LiCuSiS3 in #1, (2+2) SL / LDA (remark: doubtful: it includes the strain energy of another functional's geometry) / formation energy from the elements: -0.9 eV/atom
NaLiTa2O6 in #146, (1+1) SL / WC (remark: doubtful: it includes the strain energy of another functional's geometry) / formation energy from the elements: -2.8 eV/atom
PdCuTe2Se2 in P2/m, 1 + 1 superlattice / rSCAN (remark: doubtful: it includes the strain energy of another functional's geometry) / formation energy from the elements: -0.1 eV/atom
Hf2Cu2SnSiP2 in P-4m2 / MS1 (remark: doubtful: it includes the strain energy of another functional's geometry) / formation energy from the elements: -0.5 eV/atom
CsKTlGaPb2 in #6, (2+2) SL / PBEsol / formation energy from the elements: -0.1 eV/atom
CdSSe2 in #12 / r2SCAN / formation energy from the elements: -0.1 eV/atom
Ta4MnP in #124 / HSE06 (remark: doubtful: it includes the strain energy of another functional's geometry) / formation energy from the elements: -0.1 eV/atom
Ta2SnMoS6Se2 in #6, (2+2) SL / r²SCAN+rVV10 / formation energy from the elements: -0.8 eV/atom
Ti4MoCo3 in P4/mmm / MS-B86bl (remark: doubtful: it includes the strain energy of another functional's geometry) / formation energy from the elements: -0.3 eV/atom
Ba2NiPtRu2Ge4 in #115, (1+1) SL / PBEsol / formation energy from the elements: -0.5 eV/atom
Ir3PtCoNi in #7, (2+2) SL / HSE06 (remark: doubtful: it includes the strain energy of another functional's geometry) / formation energy from the elements: 0.0 eV/atom
AlYAg2 in Fm-3m / rSCAN (remark: doubtful: it includes the strain energy of another functional's geometry) / formation energy from the elements: -0.4 eV/atom
HfZrW2Si2 in #42 / HSE06 / formation energy from the elements: -0.4 eV/atom
Fe3Ge in #223 / LDA / formation energy from the elements: -0.1 eV/atom
Ca2Pt2Al in #71 / PBEsol / formation energy from the elements: -1.0 eV/atom
Ba2Cu3 in #166 / r2SCAN / formation energy from the elements: 0.1 eV/atom
LaYScGaC in #25, (2+2) SL / r2SCAN / formation energy from the elements: -0.6 eV/atom
FeCoRuGe in #216, (1+1) SL / r2SCAN / formation energy from the elements: -0.2 eV/atom
Hf3Zr3FeSe2 in #157, (2+2) SL / HSE06 / formation energy from the elements: -0.5 eV/atom
Zr2PtCo3Si2Ge2 in #25, (1+1) SL / MS0 (remark: doubtful: it includes the strain energy of another functional's geometry) / formation energy from the elements: -0.7 eV/atom
Na2SrSeS in #156, (3+3) SL / SOGGA / formation energy from the elements: -1.4 eV/atom
Dy2VAsO8 in #119, (1+1) SL / r2SCAN / formation energy from the elements: -2.9 eV/atom
Ir3Co in #139 / HSE06 (remark: doubtful) / formation energy from the elements: -0.1 eV/atom
Cu3Ag3In2 in R-3m, 1 + 1 superlattice / HSE06 (remark: doubtful: it includes the strain energy of another functional's geometry) / formation energy from the elements: 0.0 eV/atom
Nb2CoIrSi2 in #115, (1+1) SL / r2SCAN / formation energy from the elements: -0.7 eV/atom
MoPt2-type VPt2 in Immm / vdW-DF-cx (remark: doubtful: it includes the strain energy of another functional's geometry) / formation energy from the elements: -0.6 eV/atom [lab value: formation enthalpy = -111.6 kJ/mol (direct synthesis calorimetry at 1473 K)]
Co2V2Se3S3 in #2, (2+2) SL / PBEsol / formation energy from the elements: -0.7 eV/atom
chalcopyrite CuBSe2 in #122 / SevenNet-0+D3(BJ) (machine-learned potential) / formation energy from the elements: -0.1 eV/atom
Y3HfO in Pm-3m / LDA (remark: doubtful: it includes the strain energy of another functional's geometry) / formation energy from the elements: -1.2 eV/atom
RhAuCd4 in #123 / r²SCAN+SOC / formation energy from the elements: -0.1 eV/atom
Hf4C in #221 / PET-OMAD-S (machine-learned potential) / formation energy from the elements: -0.3 eV/atom
Sc2SiSe in #63 / SevenNet-l3i5 (machine-learned potential) / formation energy from the elements: -1.2 eV/atom